Computed values

cubic Al₂BeS₄ (Fd3̄m) | r²SCAN+rVV10 | ΔH_f -1.26 eV per atom
monoclinic lanthanum orthoniobate (P2₁/c) | r2SCAN meta-GGA | fully quasi-harmonic mean linear thermal expansivity at room temperature computed with r2SCAN 8.0 ppm/°C | percentage of the positive CTE contribution offset by negative-Grüneisen modes at room temperature (r2SCAN) 0.00 % | lowest linear thermal expansion coefficient in any direction at room temperature (r2SCAN) -1.0 ppm/°C | highest linear thermal expansivity over all directions at room temperature from r2SCAN 13.3 ppm/°C | lowest axial thermal expansivity at room temperature from DFT with the r2SCAN functional -1.0 ppm/°C; vs observed: LaNbO4 (C2/c): linear thermal expansion coefficient 16 10⁻⁶/K (polycrystal, 100% dense, 323 to 773 K, dilatometry)